{"compound": "RbAgF6", "space_group": "R-3m", "method": "MGGAC", "remark": "doubtful", "directionally averaged hole effective mass (harmonic mean) [m_0]": 4.707}
{"compound": "CSe2", "space_group": "P42/mnm", "system": "at 1 GPa", "method": "r²SCAN+D4", "remark": "doubtful", "directionally averaged hole effective mass (harmonic mean) [m_0]": 0.733}
{"compound": "HgCoC4N4Se4", "space_group": "I-4, tetragonal", "system": "under biaxial strain of +1.6% in the (001) plane", "method": "HSE06", "directionally averaged hole effective mass (harmonic mean) [m_0]": 2.452, "largest local magnetic moment (spin contribution) [Bohr magnetons]": 2.606, "energy difference ΔE with respect to the unstrained lattice [meV atom⁻¹]": 0.639, "average in-plane stress (tensile positive) [GPa]": 0.258}
{"compound": "WS2", "space_group": "P-6m2, hexagonal", "system": "under 1.5 GPa pressure", "experiment": "WS2 (single layer, P63/mmc): hole mass = 0.39 m_e (monolayer, film, 300 K, parabolic fit of ARPES bands)", "method": "LDA+SOC", "directionally averaged hole effective mass (harmonic mean) [m_0]": 0.859}